First-principles data

* Ne in No. 194, under 1.5 GPa: rVV10 elastic stiffness constant C33 22.94 GPa, elastic stiffness constant C44 4.17 GPa, Hill-averaged Poisson ratio 0.321
* TaGe in No. 225: PET-OMAD-S (machine-learned potential) incompressibility 145 GPa
* Hf3Co2Li3 in No. 189: r2SCAN meta-GGA density of states within about 0.2 eV of the Fermi energy 0.749 states/eV per atom
* Rb2KAg3Sb2 in R-3m, +1% biaxial strain in the (10-10) plane: GW (G0W0 from r2SCAN) theoretical smallest valence-to-conduction band gap at the same k-point 2.037 eV
* C8H8N2Se2 in No. 15, under 3 GPa: r2SCAN+D3(BJ) theoretical smallest valence-to-conduction band gap at the same k-point 1.286 eV
* TiPdGe in No. 62, +1% [001] uniaxial strain: LAK (remark: doubtful: the average over energy may be far from the value at the Fermi level itself, and can even change the other way) density of states within about 0.4 eV of the Fermi energy 0.403 states/eV per atom
* In9GaPb2 in No. 123: DFT (PBEsol) density of states within about 0.4 eV of the Fermi energy 0.476 states/eV per atom
* Hf2CTe in No. 194: DFT (PBEsol) elastic stiffness constant C33 300.0 GPa, elastic stiffness constant C44 126.3 GPa, Hill-averaged Poisson ratio 0.221, aggregate compressional wave velocity VP 5.003 km s⁻¹, polycrystalline transverse sound velocity 2.993 km s⁻¹, Debye temperature (elastic) 383.2 K
* CaV2O4 in No. 227: MS1 V/N 12.2 Å3/atom; vs observed: CaV2O4 (Pnma): volume = 10.54 Å³/atom (diffraction)
* Zn2SbNi3O8 in No. 166: rev-vdW-DF2 (remark: not the ground state) density of states within about 0.4 eV of the Fermi energy 0.238 states/eV per atom, spin polarization near the Fermi level 86.18 %, largest on-site spin moment 1.276 Bohr magnetons
* CaSb4 in No. 14: DFT-LDA theoretical smallest valence-to-conduction band gap at the same k-point 0.506 eV
* SrSnSb2O8 in No. 12: r2SCAN-L (remark: doubtful) hole eff. mass (directional harmonic avg.) 2.592 m₀
* InGa2BP4 in No. 115: N12-SX theoretical smallest valence-to-conduction band gap at the same k-point 1.340 eV
* Ge3Si2C in No. 156: AM05 density of states within about 0.2 eV of the Fermi energy 0.133 states/eV per atom
* YTaN2O in No. 12: r2SCAN meta-GGA (remark: doubtful: it includes the strain energy of another functional's geometry) total-energy difference E − E_Fmmm -15.61 meV per atom
* NiAgPd2In2 in P3m1, +2% biaxial strain in the (11-20) plane, other dimensions held: r2SCAN meta-GGA mean nearest-neighbor separation 2.714 angstrom, shortest Ag–neighbor distance in the first coordination shell 2.782 angstrom, longest center-to-vertex distance in the Ag coordination polyhedron 3.217 angstrom